First-principles data

Calculations on Ag2Al2Se2TeS (space group P1) with HSE06 yield a computed energy band gap of 2.33 eV. Experiment gives KLuS2 (R-3m) an optical gap of 4.03 eV (at room temperature, by photoluminescence excitation, on Eu-doped single-crystalline platelets). With DD-r2SCANH, we obtain for KLuS2 (space group R-3m) (on the lattice of KInS2) a computed energy band gap of 3.82 eV. Calculations on Au1 Ir1 Mg4 Sn2 (space group P6̄m2) with LAK yield a computed energy band gap of 0.00 eV. Calculations on Cd1 Mg2 Te3 (space group Cc) with DD-PBE0 yield a computed energy band gap of 2.84 eV. Calculations on Co1 Rh3 Sn8 (space group P422) with HSE06 yield a computed energy band gap of 0.00 eV. With PBE0-1/3, we obtain for ordered Hf₀.₇₅Zr₀.₂₅O₂ (space group P4̄m2) (-2.25% biaxial strain parallel to (100)) a computed energy band gap of 7.51 eV. With HSE06, we obtain for Cs2 Lu1 S4 Sc1 (space group P3̄m1) a computed energy band gap of 2.83 eV. Experiment gives unstrained Ti3Al (P63/mmc) a band gap of 0 eV (metallic, no gap). With HSE06, we obtain for Ti3Al (space group I4/mmm) (on the lattice of Ti3In) a computed energy band gap of 0.00 eV. With DD-RSH-CAM, we obtain for NaLiCdO2 (space group P3m1) a computed energy band gap of 3.46 eV. Calculations on Al1 Cs2 Sc1 Te4 (space group C2) with HSE06 yield a computed energy band gap of 2.85 eV. With DD-RSH-CAM, we obtain for Br2 I2 In2 Sn1 (space group C2/m) a computed energy band gap of 1.71 eV. With HSEsol+SOC, we obtain for HfTaNbIr (space group F-43m) a computed energy band gap of 0.00 eV. With rev-vdW-DF2, we obtain for Au6 Fr2 S3 Se1 (space group Cm) a computed energy band gap of 1.76 eV. With TASK, we obtain for Pd2 Si4 Ti1 V1 (space group P4/mmm) a computed energy band gap of 0.00 eV. With HSE06+D3(BJ), we obtain for Br1 Cl2 O1 V1 (space group C2/m) a computed energy band gap of 1.95 eV. With vdW-DF3-opt1, we obtain for Ir1 Ta1 (space group P4/mmm) a computed energy band gap of 0.00 eV. Calculations on NiAs-type TiS (-2.4% biaxial strain parallel to (101̄0)) with HSE06 yield a computed energy band gap of 0.00 eV. With r2SCAN+SOC, we obtain for F1 Mn1 Se1 (space group P3m1) ([112̄0]–[11̄00] shear strain: +2.25%) a computed energy band gap of 0.00 eV. With r²SCAN, we obtain for B4 In1 N5 (space group Imm2) a computed energy band gap of 2.36 eV. With LDA, we obtain for B4 W1 Zr1 (space group Immm) a computed energy band gap of 0.00 eV. In the lab, Si1 Ta2 (I4/mcm) shows a band gap of 0 eV (metallic, no gap). With r²SCAN, we obtain for Si1 Ta2 (space group P4/nmm) a computed energy band gap of 0.00 eV. With HSE06+D3(BJ), we obtain for Nb4 S9 Te1 Zr1 (space group P3m1) a computed energy band gap of 0.00 eV. In experiments on Ag2 C1 O3 (P21/m), the band gap is 2.5 eV (monoclinic). With HSE06, we obtain for Ag2 C1 O3 (space group P2₁/m) a computed energy band gap of 1.90 eV. Calculations on Na2HgSnS3Te (space group Cm) with HSE06 yield a computed energy band gap of 1.56 eV. Calculations on P1 Sb3 (space group P1̄) with r2SCAN-L yield a computed energy band gap of 0.00 eV. With MGGAC, we obtain for Al1 As3 Ga2 (space group I4̄m2) a computed energy band gap of 2.21 eV. Calculations on YInSe2 (space group R-3m) with r2SCAN50 yield a computed energy band gap of 3.08 eV. With PBEsol, we obtain for Co1 Ru5 Ta2 (space group I4/mmm) a computed energy band gap of 0.00 eV. With HSE06, we obtain for Mo5 Ti1 (space group P2/m) a computed energy band gap of 0.00 eV. Calculations on Bi1 In1 Te2 (space group C2/m) with HLE17 yield a computed energy band gap of 0.00 eV. With SCAN, we obtain for O4 Pt1 Se1 (space group I4̄) a computed energy band gap of 1.29 eV. Calculations on Hg4SSe2Te (space group Pmm2) (on the lattice of Cd4SSe2Te) with HISS yield a computed energy band gap of 0.17 eV.